First-principles data

| Crystal | Space group | Case | Functional | Remark | Result | experimental value |
|---|---|---|---|---|---|---|
| BiSbSe3 | - | two-dimensional (2D) nanosheet, biaxially strained in plane by +4.8% | PET-MAD-S 1.6+D3(BJ) (machine-learned potential) | - | elastic strain energy 29.18 meV/atom; mean in-plane stress (σxx + σyy)/2 (negative in compression) 3.118 N/m | - |
| Mo3ReS8 | P-6m2 | uniaxial [1-100] strain of -1.5% | PBE+D3(BJ) | - | average DOS within approximately ±0.4 eV of the Fermi level 0.246 states/eV per atom; elastic strain energy 2.206 meV/atom; stress along the uniaxial loading direction (positive for tension) -2.809 GPa | - |
| GaKSe2 | I-42d | +0.8% biaxial strain parallel to (001) | r2SCAN | - | elastic strain energy 0.625 meV/atom; mean in-plane normal stress in the tension-positive convention 0.462 GPa | - |
| perovskite CdO3Sn | - | - | SCAN | doubtful: it includes the strain energy of another functional's geometry | total energy with respect to the Cm structure -121.0 meV/atom | - |
| AlO4V2 | Fd-3m | starting from the Imma phase | HSE06 | not the ground state; doubtful: the cell's symmetry or starting geometry may have kept it from a lower structure | largest local magnetic moment (spin contribution) 2.240 Bohr magnetons | - |
| NiPt | R-3m | uniaxial [0001] strain of +2.4% | PBEsol | - | average DOS within approximately ±0.2 eV of the Fermi level 1.497 states/eV per atom; average band velocity magnitude at EF 3.344 10⁵ m/s; spin polarisation near the Fermi level -67.90 %; largest local magnetic moment (spin contribution) 0.790 Bohr magnetons; elastic strain energy 7.743 meV/atom; stress along the uniaxial loading direction (positive for tension) 7.734 GPa | unstrained Ni0.5Pt0.5 (alloy, Fm-3m): ordered moment 0.28 μB (for Ni, magnetic diffuse neutron scattering) |
| tetragonal perovskite O3RuSr | I4/mcm | - | revTPSS | doubtful: it includes the strain energy of another functional's geometry | E_f -1.79 eV per atom | - |
| GaAlP2 | Pmn21 | - | GFN1-xTB (tight binding) | - | V/N 21.9 Å^3/atom | - |
| Cu3In3Sn2 | P4mm | - | r²SCAN+rVV10 | - | average DOS within approximately ±0.2 eV of the Fermi level 0.376 states/eV per atom | - |
| MnFeCr4S8 | F-43m | -2% uniaxial strain along [110] | PBEsol | not the ground state; doubtful: the average over energy may be far from the value at the Fermi level itself, and can even change the other way | average DOS within approximately ±0.4 eV of the Fermi level 0.527 states/eV per atom; spin polarisation near the Fermi level -21.48 % | - |
| Fe3Ga | Fm-3m | lattice parameters set to Fe3Si values | PET-OMat-S (machine-learned potential) | - | softest optical mode frequency at q = 0 (negative if unstable) 227.9 1/cm | - |
| BiTiO3 | Pm-3m | - | PBEsol | - | V/N 12.1 Å^3/atom | - |